r2SCAN shifted to the HSE06 gap run on Ba(PF6)Cl [R3m] finished: long-wavelength limit of the optical refractive index n_∞ = 1.47, electronic dielectric constant = 2.16, n at 589 nm = 1.48, birefringence Δn at long wavelengths = 0.042, birefringence value (Δn) at λ = 589 nm = 0.045, Abbe number V_d = 68
r2SCAN+rVV10 run on Y6Sb2TeSe3 [C2/m, monoclinic] finished: V_zz(Sb) = 1.63 ×10²¹ V/m², Sb-site field-gradient asymmetry parameter = 0.39, absolute value of eQV_zz/h at the antimony nucleus = 21.4 MHz, max. NQR freq. (Sb) = 6.25 MHz, V_zz(Te) = 4.35 ×10²¹ V/m², Te-site field-gradient asymmetry parameter = 0.24
r2SCAN run on Hf2TcIr [Fm-3m] finished: CIE 1976 lightness = 78, a* (CIELAB colour) = -1, CIE 1976 b* coordinate = 5, CIELAB chroma = 5
r2SCAN run on La4Ti3O12 [P-1, triclinic] finished: calculated direct gap E_g^dir = 2.34 eV [measured: La4Ti3O12 (R-3): band gap 3.95 eV (powder, diffuse reflectance onset)]